First-principles data

- scheelite-type yttrium orthovanadate, Cu_V, 1 in every 4 substituted: r²SCAN total magnetic moment per cell 4 μB, maximum local spin moment 0.983 μB
- NbHf5N6 (R32, no. 155), Sn_Hf (site 2 of 2), 20% Sn substitution: r2SCAN+SOC near-Fermi-level density of states (DOS, window half-width ≈ 0.4 eV) 0.248 states/eV per atom
- HgAt2 (P42/nmc, no. 137), In_Hg, 1 in every 8 substituted: PET-MAD-S 1.6+D3(BJ) (machine-learned potential) substitution energy -0.3 eV
- Ti2MgCaO6 (Pmn21, no. 31): HSE average volume per atom 10 Å³ per atom
- InNi2Pu2 (P4/mbm, no. 127), (100) surface plane, film 10.6 angstroms in thickness: GGA-PBEsol (remark: not the ground state; doubtful) net magnetization 2.1 μ_B/atom
- GaPdBa (P213, no. 198), (110) surface plane, film 9.6 angstroms in thickness: r²SCAN near-Fermi-level density of states (DOS, window half-width ≈ 0.2 eV) 0.634 states/eV per atom
- PdPt14W (P4/mmm, no. 123), V_Pt^{0} (site 1 of 5), 32-atom host supercell, chemical potentials taken from the elemental phases: PET-OMat-S (machine-learned potential) E_form 0.7 eV
- Ga4NP2As (P3m1), neutral Ga interstitial, 32-atom cell, from the pure elements: GGA-PBEsol (remark: doubtful: a reported test of magnetic order or of stability may not show what is said of it) E_form 0.9 eV
- In4CuAu (P4/mmm, no. 123): DFT-LDA near-Fermi-level density of states (DOS, window half-width ≈ 0.4 eV) 0.319 states/eV per atom
- hexagonal hafnium diboride, Mo_Hf, 1 in every 8 substituted: r²SCAN cell parameter a 3.122 Å, cell parameter along the c axis 3.455 Å, mean distance between the dopant and its 12 nearest neighbours 2.484 Å, per-atom volume change ΔV/V_0 -1.611 %
- NiRh2Mg (I-4m2, no. 119), (100) surface plane, film 3.7 angstroms in thickness: GGA-PBEsol γ_surf 1.8 J m-2
- Ga3Al3PAs5 (P1), neutral Ga vacancy (site 2 of 3), 24-atom cell: SCAN+rVV10 (remark: doubtful: the moment doesn't fit the electron count, so bands are partly filled on this k-mesh) total magnetic moment per cell 0.667 μB, maximum local spin moment 0.205 μB
- Al2GaN2P (Cm, no. 8): PET-OMAD-S (machine-learned potential) Debye temperature derived from elastic moduli 564.2 K
- MgSi2O5 (Cmcm, no. 63), (001) surface plane, film 9.6 angstroms in thickness: HSE12s computed direct band gap 5.606 eV
- Y2Ba3O6 (I4/mmm, no. 139): MACE-MPA-0 (machine-learned potential) average volume per atom 19 Å³ per atom
- orthorhombic strontium stannate (Pnma, no. 62), Al_Sn, 1 in every 8 substituted: HSE computed largest spacing between adjacent energy levels near the Fermi level 3.003 eV, computed energy separation between the highest filled and lowest empty states 0.513 eV, total magnetic moment per cell 1 μB, maximum local spin moment 0.216 μB; vs measured: undoped SrSnO3 (Pnma): band gap 3.9 eV (powder, 295 K, UV-Vis-NIR reflectance)
- Cu2Ni5Co3 (P3m1, no. 156): GGA-PBEsol E_f 0.0 eV per atom
- In5PdZr (P4/mmm, no. 123), V_Pd^{0}, 28-atom host supercell, chemical potentials taken from the elemental phases: r²SCAN E_form 1.4 eV
- IrTi3 (Immm, no. 71), (010) surface plane, film 6.6 angstroms in thickness: r²SCAN γ_surf 2.3 J m-2
- PdMnO4, F_O (next to 2 Mn and 1 Pd) in a sheet, 1 in every 24 substituted: r²SCAN (remark: not the ground state) ionisation energy 7.4 eV
- NiCdF4 (Cmmm, no. 65), (010) surface plane, film 10.4 angstroms in thickness: N12-SX maximum local spin moment 1.798 μB
- BaAgSi (Immm): HSE near-Fermi-level density of states (DOS, window half-width ≈ 0.4 eV) 0.516 states/eV per atom
- Au5InSb2 (P21/m, no. 11), Cd_In, 1 in every 4 substituted: r²SCAN substitution energy 0.2 eV
- CoLaSb2 (P4/nmm, no. 129), (100) surface plane, film 8.7 angstroms in thickness: HSE net magnetization 0.4 μ_B/atom